DFT results

formula	space group	system	theory	volume [Å3/atom]	experimental value
As3SSc4	Cmmm, No. 65	-	r²SCAN	19.8	-
HgNi2Se3	P-3m1	-	r2SCAN+rVV10	18.6	-
rock-salt YSe	Fm-3m	no spin	r²SCAN	23.9	YSe (Fm-3m): volume = 23.19 Å³/atom (diffraction)
keatite silicon(IV) oxide	-	-	r2SCAN+rVV10	13.1	volume = 13.22 Å³/atom (293 K, diffraction)
Cu2PdZn5	I4/mmm, No. 139	-	r²SCAN	13.2	-
iron germanium telluride	P6_3/mmc, No. 194	-	r2SCAN+rVV10	19.5	-
Ta3W4	I4/mmm	-	r²SCAN	16.7	-
Re3Fe13	Amm2	-	r²SCAN	12.2	-